Simulation summary

| Crystal | Symmetry | System | Method | Remark | Result | experiment |
|---|---|---|---|---|---|---|
| Mg1 O2 Zn1 | R3m, no. 160 | (0001)-plane biaxial strain: -4.5%, cell clamped out of plane | GGA-PBE | - | mean distance to the nearest neighbour 1.931 Å; shortest distance from Zn to its first shell of neighbours 1.947 Å; longest distance from Zn to its first shell of neighbours 1.957 Å | - |
| Au1 Cs2 F6 Ni1 | Fm$\bar{3}$m, no. 225 | - | GGA-PBE | - | net magnetic moment 0.10 μB per atom | - |
| Bi1 Ge2 Sb1 Se4 Te1 | Cm, no. 8 | ε$_{biax}$ = -2.4% in the (100) plane | GGA-PBEsol | - | volume 26.2 Å³ per atom | - |
| Ge1 Si2 | P$\bar{3}$m1, no. 164 | [1$\bar{1}$00] axis strained uniaxially by +1.2% | Tersoff (force field) | - | volume 21.0 Å³ per atom | - |
| Ba2TiMnO6 | P4/mmm | - | GGA-PBEsol | not the ground state; doubtful: it includes the strain energy of another functional's geometry | formation energy -2.87 eV per atom | - |
| Ga1 In3 N6 Sc2 | Cm, no. 8 | ε$_{biax}$ = -1.2% in the (001) plane | GGA-PBEsol | - | lattice constant a 9.994 Å; lattice constant b 4.511 Å; lattice constant c 6.409 Å; density 7.077 g/cm³; mean distance to the nearest neighbour 2.178 Å; shortest distance from N to its first shell of neighbours 2.111 Å | - |
| Hf1 S2 | P2$_{1}$/c, no. 14 | - | SevenNet-0 (machine-learned potential) | - | volume 20.0 Å³ per atom | - |
| In1 N3 Sc2 | Immm, no. 71 | under 4 GPa | GGA-PBE | - | static dielectric constant 43.9 | - |
| K1 La1 O3 Pd1 | C2/m, no. 12 | ε$_{biax}$ = +1.6% in the (010) plane | SevenNet-l3i5 (machine-learned potential) | - | energy relative to the unstrained cell 3.123 meV/atom; mean in-plane stress, positive in tension 1.818 GPa | - |
| double perovskite MgLa$_{2}$TiO$_{6}$ | - | ε$_{biax}$ = -1.5% in the (001) plane | GGA-PBE | - | volume 12.3 Å³ per atom | unstrained MgLa2TiO6 (P21/c): volume = 12.10 Å³/atom (diffraction) |
| SbScAl2O6 | R3 | - | SevenNet-0 (machine-learned potential) | - | lowest optical phonon at the zone centre (negative if imaginary) 96.77 cm⁻¹ | - |
| Se10 Sn2 Ta2 Ti1 | P3m1, no. 156 | - | vdW-DF-cx | - | volume 23.6 Å³ per atom | - |
| Mo1 O9 W2 | Cmmm, no. 65 | strained +2.25% in shear between [100] and [010] | GGA-PBE | - | energy relative to the unstrained cell 5.883 meV/atom; shear stress 5.977 GPa | - |
| orthorhombic ZnSiN$_{2}$ | - | - | PBE+D3 | - | volume 10.4 Å³ per atom | - |
| TiTaNbCo9 | P4mm | -2% biaxial strain in the (001) plane | PW91 | - | density of states within about 0.4 eV of the Fermi level 1.179 states/eV per atom; energy relative to the unstrained cell 11.85 meV/atom; mean in-plane stress, positive in tension -7.833 GPa | - |
| MoRu4 | P-6m2 | +2% biaxial strain in the (0001) plane | GGA-PBEsol | - | density of states within about 0.2 eV of the Fermi level 0.955 states/eV per atom; energy relative to the unstrained cell 20.49 meV/atom; mean in-plane stress, positive in tension 11.56 GPa | - |
| B8 Ca1 Mg1 | Pmn2$_{1}$, no. 31 | - | PBE+D3 | doubtful: it includes the strain energy of another functional's geometry | formation energy -0.26 eV per atom | - |
| ZnSO4 | F-43m | at 6 GPa | HSE06@PBE | - | calculated band gap 6.99 eV | - |
| As7 B1 In6 | R3m, no. 160 | - | PET-MAD-S 1.6+D3(BJ) (machine-learned potential) | without LO-TO splitting | highest zone-center phonon frequency 622 cm⁻¹ | - |
| As1 Cl2 Cu3 P2 | Fmm2, no. 42 | under 1.5 GPa | GGA-PBE | - | volume 20.2 Å³ per atom | - |
| Se5 Ta1 V1 | I4mm, no. 107 | - | SevenNet-l3i5 (machine-learned potential) | - | volume 39.7 Å³ per atom | - |
| naquite (FeSi) | - | under 12 GPa | PET-OMAD-S (machine-learned potential) | - | lowest optical phonon at the zone centre (negative if imaginary) 213.2 cm⁻¹ | - |
| CuPt-ordered InGaSb$_{2}$ | - | under 2 GPa | MACE-MPA-0 (machine-learned potential) | without LO-TO splitting | highest zone-center phonon frequency 205 cm⁻¹ | - |
| K2V2O5F2 | C2/c | - | PBE+U | - | lattice constant a 13.62 Å; lattice constant b 7.782 Å; lattice constant c 7.555 Å; β of the conventional cell 90.50 ° | - |
| Ge2 Si1 Sn1 | P3m1, no. 156 | 75% unlike-species pairs, P3m1 ordering | PET-OMat-S (machine-learned potential) | - | energy relative to the P31m order 20.40 meV/atom | - |
| WAl3N4 | P2/m | - | rSCAN | - | density of states within about 0.2 eV of the Fermi level 0.257 states/eV per atom | - |
| Ca3 O7 Ru2 | I4/mmm, no. 139 | - | SevenNet-0 (machine-learned potential) | - | lowest optical phonon at the zone centre (negative if imaginary) -145.0 cm⁻¹ | - |
| C1 Cl2 P2 Sr2 | C2/m, no. 12 | ε$_{biax}$ = -3% in the (001) plane | GGA-PBE | - | lattice constant a 8.496 Å; lattice constant b 5.065 Å; lattice constant c 9.081 Å; density 2.817 g/cm³; mean distance to the nearest neighbour 2.391 Å; shortest distance from P to its first shell of neighbours 1.643 Å | - |
| Co1 Ga1 O3 | Pm$\bar{3}$m, no. 221 | lattice fixed to that of InCoO$_{3}$ | GGA-PBEsol | doubtful | net magnetic moment 0.35 μB per atom | - |
| C4 Ge1 Si3 | P3m1, no. 156 | lattice fixed to that of PbSi$_{3}$C$_{4}$ | GGA-PBEsol | - | elastic constant C33 357.1 GPa; elastic constant C44 130.6 GPa | - |
| GeSiO4 | P21/c | +1.2% biaxial strain in the (010) plane | GGA-PBE | - | hole mass (harmonic mean over directions) 1.376 m_e; energy relative to the unstrained cell 3.558 meV/atom; mean in-plane stress, positive in tension 5.440 GPa | - |
| H2 K1 Na1 | P4/mmm, no. 123 | strained +4.5% in shear between [110] and [001] | RPBE+D3 | - | energy relative to the unstrained cell 1.679 meV/atom; shear stress 0.615 GPa | - |